First-principles data

MgSn₂O₃ (Cmc2₁, no. 36) by PBEsol → crystal density 5.067 g/cm3, avg. NN distance rNN 2.002 Å, a-axis lattice constant 14.40 Å, lattice constant b 5.512 Å, lattice constant c 5.115 Å, avg. NN distance at the Sn site (4 neighbors) 2.412 Å
Se (P3₁21, no. 152) by r2SCAN+D3(BJ) (remark: doubtful: it relaxed to a cell whose proportions differ from the given one's by over 8%) → harmonic average of the effective mass of holes over crystal directions 0.376 m₀ [lab value: hole mass = 1.4 m_e (trigonal, density-of-states)]
HfNbSi₂ (Pmc2₁, no. 26) by PBEsol → density of states within about 0.2 eV of the Fermi energy 0.472 states/eV per atom
ScNbO4 (P-4m2), at 3 GPa by rSCAN → volume 10 A^3/atom
calcite-type GaBO₃ by r2SCAN (remark: without LO-TO splitting) → top zone-centre optical mode 1237 cm^-1
HfZr (P-6m2), at 4.5 GPa by PBEsol → density of states within about 0.2 eV of the Fermi energy 0.891 states/eV per atom, Fermi-surface average of vF 3.049 10⁵ m/s
PdCoO₂ delafossite, ε_[1-100] = -4.5%, uniaxial by CHGNet 0.3.0 (machine-learned potential) → volume 11 A^3/atom
GaN (P6₃/mmc, no. 194) by CHGNet 0.3.0 (machine-learned potential) → volume 10 A^3/atom [lab value: GaN (P63mc): volume = 11.52 Å³/atom (diffraction)]